DFT results

Task: estimate the DFT (PBEsol) result for strontium lanthanum niobium oxide (Sr2LaNbO6) in R-3 (in the unit cell of Ba2LaNbO6).
Answer: static k value 60.9
In the lab, unstrained Sr(La0.5Nb0.5)O3 (alloy, P21/c) shows a static permittivity of 37 (ceramic, microwave).

Task: estimate the DFT (PBEsol) result for Al3P2As in Pmn2_1 (remark: doubtful).
Answer: static k value 10.9

Q: What does DFT (PBEsol) give for intermetallic NbAl4 in R-3m?
A: The average volume per atom is 16.7 A^3/atom.

Q: What does r2SCAN meta-GGA give for MgAl2B2O7 in R32 (remark: without LO-TO splitting)?
A: The highest-frequency Γ mode without LO–TO splitting is 1282 cm⁻¹.

Task: estimate the r²SCAN+rVV10 result for sodium lithium aluminum fluoride (NaLi2AlF6) in R-3.
Answer: theoretical minimum direct energy gap 8.828 eV

Q: What does vdW-DF-cx give for intermetallic Sc8Zr2MgZn in I4/mmm (remark: doubtful: it includes the strain energy of another functional's geometry)?
A: The ΔEf is -0.03 eV per atom.

Task: estimate the HSE06 hybrid DFT result for KAlSiO4 in I-4.
Answer: average volume per atom 15.5 A^3/atom
Experimentally, KAlSiO4 (P63) has a volume of 14.35 Å³/atom (diffraction).

Task: estimate the DFT (PBEsol) result for CdIn2GeO6 in R-3 (remark: doubtful).
Answer: static k value 15.0